According to PBEsol+SOC, tetragonal EuAgSF in P4/nmm, tetragonal has a net magnetic moment μ of 1.72 Bohr magnetons per atom. At the HSE06 level, monoclinic Co-Pt-Cu compound Co<sub>3</sub>Pt<sub>3</sub>Cu in Cm, monoclinic (under +4.5% shear between [001] and [010]) (remark: doubtful: the run may have ended in a false, metastable or unconverged electronic or spin state) shows a net magnetic moment μ of 1.03 Bohr magnetons per atom. According to vdW-DF-C09, rhombohedral cobalt platinum fluoride (CoPtF<sub>6</sub>) in R-3, rhombohedral has a net magnetic moment μ of 0.38 Bohr magnetons per atom. According to LDA, MoCo4Pt in F-43m has a net magnetic moment μ of 0.37 Bohr magnetons per atom. According to TM, orthorhombic niobium ruthenium iridium oxide (Nb<sub>2</sub>RuIrO<sub>8</sub>) in Imm2, orthorhombic (under biaxial strain of +1.5% in the (001) plane) has a net magnetic moment μ of 0.08 Bohr magnetons per atom. When Fe0.5Ni0.5 (alloy, Fm-3m) at ambient pressure is measured, the saturation moment per atom is 1.65 μB (magnetisation). At the WC level, tetrataenite (FeNi) (at a pressure of 4 GPa) shows a net magnetic moment μ of 1.53 Bohr magnetons per atom. When LaMn7O12 (C2/m) is measured, the net moment is 0.2 μB/atom (a remanent moment, at a low temperature, by magnetisation measurements, on a polycrystal). At the PBEsol level, cubic LaMn<sub>7</sub>O<sub>12</sub> shows a net magnetic moment μ of 1.37 Bohr magnetons per atom. At the WC level, trigonal chromium vanadium molybdenum nitride (CrVMoN<sub>3</sub>) in P3m1, trigonal (with the lattice vectors of CrVZrN<sub>3</sub>) (remark: doubtful) shows a net magnetic moment μ of 0.19 Bohr magnetons per atom. At the LDA+U level, cubic cesium thallium chromium fluoride (Cs<sub>2</sub>TlCrF<sub>6</sub>) in Fm-3m, cubic shows a net magnetic moment μ of 0.30 Bohr magnetons per atom. According to PBEsol+SOC, hexagonal Mo-Au compound MoAu<sub>5</sub> in P-62m, hexagonal has a net magnetic moment μ of 0.14 Bohr magnetons per atom. According to HSE12s, tetragonal Hf-Fe-Pd compound HfFePd<sub>6</sub> in P4/mmm, tetragonal (under biaxial strain of -1.6% in the (001) plane) has a net magnetic moment μ of 0.57 Bohr magnetons per atom. At the r²SCAN level, monoclinic thallium ruthenium oxide (Tl<sub>4</sub>RuO<sub>4</sub>) in C2/m, monoclinic shows a net magnetic moment μ of 0.22 Bohr magnetons per atom. At the HSE06 level, tetragonal Fe-Pd-Ni compound Fe<sub>3</sub>PdNi<sub>12</sub> in P4/mmm, tetragonal shows a net magnetic moment μ of 1.28 Bohr magnetons per atom. According to r2SCAN+rVV10, monoclinic nickel tantalum fluoride (NiTaF<sub>6</sub>) in C2/m, monoclinic (with the lattice vectors of PdTaF<sub>6</sub>) has a net magnetic moment μ of 0.12 Bohr magnetons per atom. When unstrained YCo5 (P6/mmm) is measured, the saturation moment per atom is 1.367 μB. At the PBEsol level, CaCu5-type YCo<sub>5</sub> (+1% uniaxial strain parallel to [11-20]) shows a net magnetic moment μ of 1.18 Bohr magnetons per atom. At the r²SCAN level, monoclinic ruthenium iron phosphide (RuFeP<sub>2</sub>) in P2<sub>1</sub>/m, monoclinic (under biaxial strain of +0.5% in the (001) plane) shows a net magnetic moment μ of 0.11 Bohr magnetons per atom. According to LDA+U, cubic VF<sub>3</sub> (vanadium(III) fluoride) in Pm-3m, cubic has a net magnetic moment μ of 0.50 Bohr magnetons per atom. At the PBEsol level, orthorhombic Sr-Ir-Co compound SrIrCo in Imma, orthorhombic shows a net magnetic moment μ of 0.47 Bohr magnetons per atom. In the lab, unstrained EuPtGe3 (BaNiSn3-type tetragonal, I4mm) shows a saturation moment per atom of 1.3 μB (single crystal, in a saturating field, 1.85 K, magnetisation). At the r²SCAN level, EuPtGe3 in I4mm (+2.25% shear strain between [100] and [001]) shows a net magnetic moment μ of 1.36 Bohr magnetons per atom. At the r²SCAN level, tetragonal Fe-Co-Ga compound FeCo<sub>2</sub>Ga<sub>3</sub> in P4/mmm, tetragonal shows a net magnetic moment μ of 0.43 Bohr magnetons per atom. At the TASK level, SnVMoS6 in P3m1 (at 4 GPa) shows a net magnetic moment μ of 0.12 Bohr magnetons per atom. According to r2SCAN+rVV10, trigonal vanadium tin selenide (VSn<sub>3</sub>Se<sub>8</sub>) in P-3m1, trigonal has a net magnetic moment μ of 0.10 Bohr magnetons per atom. As measured, Fe2AlB2 (Cmmm) has a net moment of 0.48 μB/atom (at 2 K, by magnetometry, on a single crystal). At the PBEsol level, orthorhombic iron aluminum boride (Fe<sub>2</sub>AlB<sub>2</sub>) in Cmmm, orthorhombic (under +5.4% shear between [100] and [001]) shows a net magnetic moment μ of 0.47 Bohr magnetons per atom. According to r²SCAN, cubic Cr-Rh compound CrRh<sub>3</sub> in Pm-3m, cubic has a net magnetic moment μ of 0.44 Bohr magnetons per atom. At the PBEsol level, monoclinic hafnium vanadium oxide (HfVO<sub>4</sub>) in C2/m, monoclinic (under biaxial strain of +0.8% in the (001) plane) shows a net magnetic moment μ of 0.17 Bohr magnetons per atom. According to AM05, rhombohedral manganese copper carbide (Mn<sub>2</sub>CuC) in R-3m, rhombohedral (with the lattice vectors of Mn<sub>2</sub>ZnC) has a net magnetic moment μ of 1.21 Bohr magnetons per atom. According to r2SCAN+rVV10, VSn2PtS8 in P2/m (-2.4% uniaxial strain along [100]) has a net magnetic moment μ of 0.08 Bohr magnetons per atom. According to LDA+SOC, hexagonal iron zinc gallium nitride (Fe<sub>4</sub>ZnGaN<sub>2</sub>) in P-6m2, hexagonal has a net magnetic moment μ of 0.45 Bohr magnetons per atom. At the mBEEF level, orthorhombic Cr-Fe compound Cr<sub>3</sub>Fe<sub>5</sub> in Cmmm, orthorhombic (under biaxial strain of +1% in the (001) plane) (remark: doubtful) shows a net magnetic moment μ of 0.71 Bohr magnetons per atom. At the r²SCAN level, hexagonal Co-Ni-Ag compound CoNiAg<sub>2</sub> in P-6m2, hexagonal shows a net magnetic moment μ of 0.57 Bohr magnetons per atom. At the BEEF-vdW level, rhombohedral zirconium tantalum vanadium oxide (ZrTaV<sub>2</sub>O<sub>6</sub>) in R3, rhombohedral shows a net magnetic moment μ of 0.50 Bohr magnetons per atom. At the PBEsol level, tetragonal iron gallium oxide (FeGaO<sub>4</sub>) in I4<sub>1</sub>md, tetragonal (under biaxial strain of +1.6% in the (001) plane) shows a net magnetic moment μ of 0.00 Bohr magnetons per atom.